{"formula": "chalcopyrite BeSnAs2(1 1 0) surface", "xc": "r2SCAN+rVV10", "semilocal electron affinity [eV]": 4.25, "semilocal ionisation energy [eV]": 5.12}
{"formula": "perovskite LuGaO3", "sg": "Pnma", "xc": "r2SCAN", "bulk modulus [GPa]": 208}
{"formula": "Dy3Hg4Cd", "sg": "R-3m", "xc": "r2SCAN+rVV10", "volume [Å³ per atom]": 23.6}
{"formula": "BaMnF4", "sg": "Cmc21", "xc": "r2SCAN+U", "density [g/cm³]": 4.66, "energy above competing phases [meV/atom]": -5, "expt.": "density = 4.634 g/cm³ (X-ray density)"}
{"formula": "Ti2Be2Ga", "sg": "P4/mbm", "case": "(310) surface", "xc": "r2SCAN", "surface energy [J/m²]": 2.41}
{"formula": "tetragonal Ga4SnSb2Se", "sg": "I-4", "xc": "a search for surface states (r2SCAN+rVV10)", "remark": "may differ on a face or cut of like energy; a narrow gap among heavy atoms, without spin-orbit coupling", "computed part of the gap that surface states fill [eV]": 0.00, "computed reach of filled surface states into the gap [eV]": 0.00, "computed reach of empty surface states into the gap [eV]": 0.00}
{"formula": "wurtzite-stannite copper zinc germanium sulfide", "xc": "the study of doping limits (r2SCAN, against HSE06's band edges)", "n-type doping limit below the conduction-band bottom [eV]": 0.91, "p-type doping limit above the valence-band top [eV]": 0.20, "higher doping limit [eV]": 0.91}
{"formula": "tetragonal La9In4 intermetallic", "sg": "I4/m", "xc": "r2SCAN", "density [g/cm³]": 6.40, "energy above competing phases [meV/atom]": 23, "cohesive energy [eV/atom]": 3.90, "states at Fermi level [per eV per atom]": 1.11}
{"formula": "orthorhombic Y3CoO6 (yttrium cobalt oxide)", "sg": "Cmc2_1", "xc": "r2SCAN+rVV10", "remark": "the magnetic order is undecided", "magnetic moment [μB per atom]": 0.40}
{"formula": "orthorhombic nickel orthovanadate(1 3 1) surface", "sg": "Cmce", "xc": "r2SCAN+U", "surface energy [J/m²]": 1.12}
{"formula": "cubic TiCoRuAl intermetallic", "sg": "F-43m", "case": "(3 3 1) face, spin-paired calculation", "xc": "r2SCAN", "remark": "may be polar", "surface energy [J/m²]": 3.05}
{"formula": "Al27AsP26", "sg": "F-43m", "case": "(331) surface", "xc": "r2SCAN", "remark": "may be polar", "surface energy [J/m²]": 1.31}
{"formula": "orthorhombic Co3Pt5 intermetallic", "sg": "Cmmm", "case": "S at an interstitial site", "xc": "r2SCAN", "binding energy of one added S atom [eV]": -2.03, "volume that one added S atom takes up [Å³]": 15.4, "change of the cell's net moment with one S atom added [μB]": -1.2}
{"formula": "rhombohedral Rb4BaI6 (rubidium barium iodide)", "sg": "R-3c", "xc": "r2SCAN+rVV10", "bulk modulus [GPa]": 12}
{"formula": "cubic mercury chromite", "sg": "Fd-3m", "xc": "r2SCAN+rVV10", "remark": "the magnetic order is undecided", "largest atomic moment [μB]": 2.46, "magnetisation [T]": 0.86, "lead of parallel spins over the best other order [meV per magnetic atom]": 0.0, "expt.": "ordered moment = 1.74 μB (for Cr, assuming a single magnetic phase, at a low temperature, by neutron diffraction, on a polycrystal)"}
{"formula": "SrSc4O6", "sg": "Cmcm", "xc": "r2SCAN", "magnetic moment [μB per atom]": 0.00}
{"formula": "rhombohedral GaGeSe", "sg": "R-3m", "xc": "a learned potential, on slabs that it relaxed and DFT didn't", "mean surface energy of the equilibrium shape, from slabs that a learned potential relaxed and DFT didn't [J/m²]": 0.31, "share of the equilibrium shape on its main form of face, from slabs that a learned potential relaxed and DFT didn't [%]": 76, "flatness of the equilibrium shape, from slabs that a learned potential relaxed and DFT didn't": 5.74, "elongation of the equilibrium shape, from slabs that a learned potential relaxed and DFT didn't": 1, "sphericity of the equilibrium shape, from slabs that a learned potential relaxed and DFT didn't": 0.58}
{"formula": "orthorhombic BaIn2Te4 (barium indium telluride)", "sg": "Cccm", "xc": "HSE06+D3", "formation energy [eV per atom]": -0.91}
{"formula": "monoclinic FeTh5Se4 (iron thorium selenide)", "sg": "C2/m", "xc": "r2SCAN", "magnetic moment [μB per atom]": 0.00}
{"formula": "monoclinic NaSbI4(3 1 0) surface", "sg": "C2/m", "xc": "r2SCAN+rVV10", "surface energy [J/m²]": 0.20}
{"formula": "δ-AuSn(21-30) surface", "sg": "P6_3/mmc", "xc": "r2SCAN", "surface energy [J/m²]": 0.68}
{"formula": "cubic Y3BCl3", "sg": "I4_132", "xc": "r2SCAN", "shear modulus [GPa]": 34, "Young's modulus [GPa]": 81}
{"formula": "tetragonal PrPaO4 (praseodymium protactinium oxide)", "sg": "I4_1/amd", "case": "(1 1 2) face", "xc": "r2SCAN", "remark": "4f levels left out", "ionization energy [eV]": 6.35}
{"formula": "triclinic ZnTaO3 (zinc tantalum oxide)", "sg": "P-1", "case": "(1 2 1) face", "xc": "r2SCAN", "surface energy [J/m²]": 0.39}